Calculated properties

rock-salt lithium bromide (space group Fm-3m)
functional: revPBE
calculated minimum vertical band gap: 5.276 eV
observed: band gap 7.6 eV (NaCl structure)

chalcopyrite zinc silicon diarsenide, fixed ZnGeAs2 cell
functional: DFT (PBEsol)
calculated minimum vertical band gap: 0.780 eV
observed: unstrained ZnSiAs2 (chalcopyrite, I-42d): smallest direct gap 2.12 eV (300 K, A transition, pseudodirect material)

Cu2O (space group Pn-3m), +0.5% uniaxial strain along [001]
functional: GW (G₀W₀@PBEsol)
calculated minimum vertical band gap: 1.293 eV
observed: unstrained Cu2O (Pn-3m): band gap 2.2 eV (direct)

K3As (space group P63/mmc)
functional: HSE06@PBE
calculated minimum vertical band gap: 0.806 eV

zinc-blende cadmium(II) telluride (space group F-43m)
functional: PBEsol+SOC
calculated minimum vertical band gap: 0.360 eV
observed: band gap 1.5 eV (sphalerite, at Γ)

LuCuS2 (space group P3m1)
functional: HSE06 hybrid DFT
calculated minimum vertical band gap: 3.175 eV

antifluorite potassium chloroplatinate
functional: r2SCAN meta-GGA
calculated minimum vertical band gap: 2.019 eV

zinc-blende aluminium antimonide, 2 GPa
functional: HSE06 hybrid DFT
calculated minimum vertical band gap: 2.565 eV
observed: AlSb (F-43m) at ambient pressure: smallest direct gap 2.3 eV

Ga2AlP2Sb (space group I-4m2)
functional: GW (G₀W₀@PBEsol)
calculated minimum vertical band gap: 1.182 eV

BaAlSiH (space group P3m1), uniaxially strained by -2.4% along [0001], zero transverse strain
functional: PBE0@PBE
calculated minimum vertical band gap: 2.317 eV

wurtzite carborundum, 5 GPa
functional: GW (G₀W₀@PBE)
calculated minimum vertical band gap: 5.049 eV
observed: SiC (3C, F-43m) at ambient pressure: smallest direct gap 5.8 eV (X5v-X1c critical point transition, assigned with band calculation, reflectivity)

NaNbS2 (space group P63/mmc), uniaxially strained by -1.5% along [0001], zero transverse strain
functional: PBE0@PBE
calculated minimum vertical band gap: 2.662 eV

OsSe2 (space group Pnnm)
functional: SCAN
calculated minimum vertical band gap: 0.929 eV

galena (lead sulphide), 1 GPa
functional: LAK
calculated minimum vertical band gap: 1.210 eV
observed: PbS (rocksalt, Fm-3m) at ambient pressure: smallest direct gap 0.41 eV (300 K, direct)

O3-NaRhO2
functional: HSE06@PBE
calculated minimum vertical band gap: 3.255 eV
observed: band gap 1.8 eV (298 K, UV-vis diffuse reflectance)

cubic perovskite CsHgF3
functional: DFT-LDA
calculated minimum vertical band gap: 2.539 eV